According to vdW-DF-cx, hexagonal BaV6O11 (space group #194) has a spin moment of V of 1.13 μB.
In the lab, NiCr2O4 (Fd-3m) shows a = 8.305 Å (spinel). At the BEEF-vdW level, spinel NiCr2O4 (space group #227) shows a lattice constant a of 8.396 Å.
At the DFT-PBEsol level, Ti2SnC MAX phase shows a volume of 14.5 Å³/atom.
In the lab, YbTe (Fm-3m) shows a = 6.361 Å (NaCl type, 298 K). According to DFT (LDA), YbTe (space group Fm-3m) has a lattice constant a of 6.073 Å.
At the HSE06+D3 level, orthorhombic CsSCN (space group #62) shows an elastic constant C33 of 31.0 GPa, an elastic constant C44 of 1.8 GPa and an elastic constant C66 of 3.1 GPa.
Experiment gives NiSi (Pnma) a = 5.15, b = 3.35, c = 5.6 Å (powder, X-ray diffraction, on the paper's own axes). At the HSEsol level, MnP-type NiSi (space group Pnma) shows a lattice constant a of 5.057 Å, a lattice constant b of 3.340 Å and a lattice constant c of 5.458 Å.
According to B3LYP, monoclinic LuCd4O(BO3)3 (space group #8) (geometry optimized with r2SCAN) has a calculated least direct gap of 4.21 eV.
When ZrZn2 (Fd-3m) is measured, the Debye temperature is 327 K (cubic Laves phase, MgCu2 type, polycrystal, calorimetric, at 0 K, zero field). According to SCAN, C15 ZrZn2 (space group Fd-3m) has a longitudinal speed of sound of 5.42 km/s, a transverse speed of sound of 3.18 km/s and a Debye temperature of 414 K.
Experiment gives In2Te3 (F-43m) a smallest direct gap of 1.14 eV (298 K). At the HSE06+D3 level, orthorhombic In2Te3 (space group #44) shows a calculated least direct gap of 1.03 eV.
According to vdW-DF-cx, monoclinic Tl2SnS3 (space group #12) has a formation energy of -0.41 eV/atom.
In experiments on CdF2 (Fm-3m), the bulk modulus is 105.4 GPa (fluorite, 295 K, adiabatic, ultrasonic pulse). According to DFT (r2SCAN), fluorite CdF2 (space group Fm-3m) has a bulk modulus of 113 GPa.
As measured, Os2Si3 (Pbcn) has a formation enthalpy of -49.5 kcal/mol (298 K). According to DFT-PBE, orthorhombic Os2Si3 (space group #60) has a formation energy of -0.44 eV/atom.
According to DFT-PBE, Ta2NiS5 (space group Cmcm) has a volume of 22.1 Å³/atom.
According to r2SCAN0, inverse spinel MgIn2S4 (space group #74) has a lattice constant a of 7.624 Å, a lattice constant b of 7.535 Å and a lattice constant c of 10.667 Å.
At the r2SCAN0, Reuss's bound, as under hydrostatic pressure level, CsH2PO4 (space group P21/m) shows a bulk modulus of 23 GPa.
Measurements on CsAuI3 (I4/mmm) find a = 8.285, c = 12.085 Å (tetragonal distorted perovskite, single crystal, 298 K, single-crystal X-ray diffraction). According to RPBE, mixed-valence perovskite CsAuI3 has a lattice constant a of 8.965 Å and a lattice constant c of 13.364 Å.
According to RPBE, cubic double perovskite Sr2AlNbO6 has a formation energy of -2.79 eV/atom.
In experiments on InSe (R3m), a = 4, c = 24.946 Å (γ-3R, single crystal). According to revTPSS, 3R-InSe (remark: it relaxed far from the starting structure) has a lattice constant a of 4.012 Å and a lattice constant c of 31.186 Å.
In experiments on BN (F-43m), the formation enthalpy is -266.9 kJ/mol (powder, 298.15 K, fluorine bomb calorimetry). According to vdW-DF3-opt2, zinc blende BN has a formation energy of -1.38 eV/atom.
In experiments on PrAs (Fm-3m), a = 6.01 Å (NaCl type, 298 K). According to rev-vdW-DF2, B1 PrAs has a lattice constant a of 6.050 Å.
When FeBO3 (R-3c) is measured, the ordered moment is 4.7 μB (for Fe, 77 K). According to DFT (LDA), calcite-type FeBO3 has a spin moment of Fe of 0.78 μB.
Measurements on CoTiO3 (R-3) find an ordered moment of 3.08 μB (ilmenite, for Co, 1.5 K, neutron powder diffraction). According to HSE06+D3, CoTiO3 (space group R-3) (remark: D3 may have made this false) has a spin moment of Co of 2.59 μB.
At the DFT (r2SCAN) level, cubic CeOs4P12 (space group #204) (remark: in its own antiferromagnetic order) shows a magnetic moment of 0.00 μB/atom.
At the TASK level, alpha-CoI2 (cell and atomic positions from r²SCAN+U+rVV10) shows a calculated least direct gap of 1.26 eV.
According to optB88-vdW, corundum-type Ti2O3 (space group R-3c) has a magnetic moment of 0.00 μB/atom.
At the r2SCAN+rVV10 level, trigonal Mn2ZnAs2 (space group #164) shows a formation energy of -0.30 eV/atom.
Experiment gives ZrSe2 (P-3m1) a = 3.8, c = 6.19 Å (CdI2 type (C6)). At the B3LYP level, 1T-ZrSe2 (space group P-3m1) (remark: it relaxed far from the starting structure) shows a lattice constant a of 3.872 Å and a lattice constant c of 9.538 Å.
At the DFT (r2SCAN) level, Heusler Rh2CuSn (space group #225) shows a cohesive energy of 4.88 eV per atom.
Measurements on CdTe (F-43m) find a bulk modulus of 42.4 GPa (zincblende). At the AFQMC, under hydrostatic pressure level, CdTe (based on the r²SCAN-rVV10 crystal structure) (remark: in a supercell of 8 atoms, carried to the infinite crystal by the RPA) shows a bulk modulus of 42 GPa.
In the lab, RbBH4 (Fm-3m) shows a bulk modulus of 14.5 GPa. At the r2SCAN+D3 level, cubic RbBH4 (space group #216) shows a bulk modulus of 16 GPa.
At the DFT-PBEsol level, hexagonal Cr2GaC (space group #194) shows a formation energy of -0.20 eV/atom.
When CsPb2Br5 (I4/mcm) is measured, a = 8.493, c = 15.179 Å (layered tetragonal, single crystal, 300 K, single-crystal XRD). At the vdW-DF2 level, tetragonal CsPb2Br5 (space group #140) shows a lattice constant a of 8.835 Å and a lattice constant c of 15.433 Å.